Within Boltzmann equation in the hybrid HSE06, calcite-type scandium borate (temperature: 300) is found to have an orientation-averaged phonon thermal conductivity at room temperature calculated with the HSE06 hybrid functional of 18.5 W/(m·K), a smallest eigenvalue of κ<sub>lat</sub> (HSE06, phonon BTE, T = 300 K) of 17.74 W/(m·K), a lattice thermal conductivity anisotropy ratio κ<sub>max</sub>/κ<sub>min</sub> at room temperature (BTE, HSE06) of 1.06, a HSE06-BTE average phonon linewidth normalized by frequency at room temperature of 1.08 % and a coherence fraction κ<sub>C</sub>/κ<sub>L</sub> at room temperature (HSE06, BTE) of 2.17 %. In experiments on ScBO3 (R-3c), the thermal conductivity is 23 W/(m K) (along c, 300 K, absolute steady-state longitudinal heat flow).
Pt<sub>4</sub>Si<sub>3</sub>Zn [#31] was studied in GGA-PBEsol, where its V/N equals 15 Å3/atom.